Volume: theory against experiment

C6H10Cl4N2Pt (P21/c): experiment: 13.30 Å³/atom (100 K, diffraction) | calculated: r2SCAN+rVV10 12.89 Å³/atom
TlMnAs3S6 (P31c): experiment: 23.61 Å³/atom (294 K, diffraction) | calculated: r²SCAN 24.69 Å³/atom
C7H13InO2 (P-1): experiment: 10.41 Å³/atom (293 K, diffraction) | calculated: r2SCAN+rVV10 9.34 Å³/atom
Eu4Ir (I41/amd): experiment: 37.28 Å³/atom (diffraction) | calculated: r²SCAN 34.62 Å³/atom